Calculated properties

crystal  space group  case  theory  remark  result  experiment
CaMg2As2  P-3m1  -  r2SCAN+rVV10  -  net magnetic moment μ 0.0 μB/atom  -
triclinic ordered Ba0.5Sr0.5O2  P1, no. 1  no spin  r2SCAN0  -  formation energy from the elements -2.0 eV atom⁻¹  -
zinc-blende CdTe  F-43m  -  r2SCANh  -  average volume per atom 35 A^3/atom  volume = 34.01 Å³/atom (diffraction)
rhombohedral Mo7SnCr8F48  R-3, no. 148  -  r2SCAN+U  the magnetic order is undecided  net magnetic moment μ 0.1 μB/atom  -
tetragonal MnNdSi  P4/nmm, no. 129  (001) surface  r²SCAN  -  γ_surf 0.8 J/m2  -
CaCdSiSe4  Ama2  -  HSE  -  theoretical VBM–CBM gap 2.8 eV  -
orthorhombic Al6Pd5  Immm, no. 71  -  r²SCAN  -  bulk modulus B_0 152 GPa  -
monoclinic Pt5Te4  P21/c, no. 14  P_i defect  r²SCAN  -  partial atomic volume of a single added P atom 18.2 Å³; M_tot(host cell + one P atom) − M_tot(host cell) 0.00 μB  -
orthorhombic ZnNi2Gd2  Immm, no. 71  (001) surface  r²SCAN  -  work function 2.5 eV  -
ilmenite CdSnO3  R-3  (0001) surface  r2SCAN+rVV10  -  χ (semilocal DFT) 4.67 eV; depth of the valence band maximum below the vacuum level in semilocal DFT 6.46 eV  -
monoclinic SnAuCsS3  C2/m, no. 12  (010) surface  r2SCAN+rVV10  -  γ_surf 0.2 J/m2  -
orthorhombic LaPS  Pnma, no. 62  -  r2SCAN+rVV10  -  bulk modulus B_0 77 GPa  -
delta-strontium metasilicate  -  -  r2SCAN+rVV10  -  formation energy from the elements -3.3 eV atom⁻¹  SrSiO3 (C2/c): formation enthalpy = -371.2 kcal/mol, or -3.219 eV/atom (single crystal, 298 K)
orthorhombic ordered Hg0.25Zn0.75Se  Pmn21, no. 31  Au_Hg defect  the study of a defect (r2SCAN+rVV10, against HSE06's band edges, with one trapped carrier's self-interaction removed)  -  defect formation energy for a midgap Fermi level, minimized over the allowed atomic chemical potentials 0.83 eV  -
tetragonal Fe2RbP2  I4/mmm, no. 139  no spin  r²SCAN  -  average volume per atom 19 A^3/atom  -
rhombohedral ScGdO2  R-3m, no. 166  -  r²SCAN  -  formation energy from the elements -3.1 eV atom⁻¹  -
aragonite CaCO3  Pnma  -  r²SCAN  -  formation energy from the elements -2.4 eV atom⁻¹  formation enthalpy = -1207.1 kJ/mol, or -2.5022 eV/atom (aragonite)
monoclinic Ga8SrGe3Br32  C2/m, no. 12  -  rev-vdW-DF2  -  formation energy from the elements -0.8 eV atom⁻¹  -
Zr5Al3C  P63/mcm  (21-31) surface  r²SCAN  -  γ_surf 1.9 J/m2  -
rhombohedral SnPb4TeS4  R3m, no. 160  -  the study of doping limits (r2SCAN, against HSE06's band edges)  -  CBM energy minus n-type Fermi-level pinning energy 0.161 eV; p-type Fermi-level pinning energy above the valence-band maximum -0.03 eV  -
tetragonal BeZnGe2N4  I-4, no. 82  Au_Ge defect  the study of a defect (r2SCAN, against HSE06's band edges)  -  defect formation energy for a midgap Fermi level, minimized over the allowed atomic chemical potentials 6.66 eV; mid-gap defect formation energy minimised over sites and allowed chemical potentials 6.66 eV  -
cubic Ru3TaH  Pm-3m, no. 221  -  r²SCAN  -  average volume per atom 12 A^3/atom  -
cubic Ga3RuBa  Pm-3m, no. 221  (210) surface  GGA-PBEsol  -  work function 3.4 eV  -
LiCuAl2Te4  I-4  -  optB86b-vdW  -  average volume per atom 29 A^3/atom  -
monoclinic NiHf3Si3  C2/m, no. 12  (113) surface, no spin  r²SCAN  -  γ_surf 2.0 J/m2  -
NaAsF6  Fm-3m  -  r2SCAN+rVV10  -  theoretical density 2.81 g/cm³; energy relative to the most stable decomposition products 24 meV atom⁻¹; E_coh 3.75 eV atom⁻¹  -
Ti3P-type Ta3Si  -  (110) surface, slab: large  RPBE  -  RPBE adsorption energy of OH -1.57 eV  -
orthorhombic InAsTe  Pnma, no. 62  -  HSE  -  theoretical VBM–CBM gap 0.8 eV  -
orthorhombic Sr2SiSe4  Ama2, no. 40  -  DD-RSH-CAM with spin-orbit coupling  -  theoretical E_g^dir − E_g (DD-RSH-CAM) 0.00 eV  -
orthorhombic GaPdSm  Pnma, no. 62  (101) surface  r²SCAN  on (101), next to Pd and Sm  r2SCAN energy of H2S fragments coadsorbed on neighboring sites -2.74 eV  -
KBaPO4  Pnma  -  HSE  -  theoretical smallest direct band-gap energy E_g,dir 7.03 eV  -
In31TiN32  Pm-3m  -  r2SCANh  -  average volume per atom 12 A^3/atom  -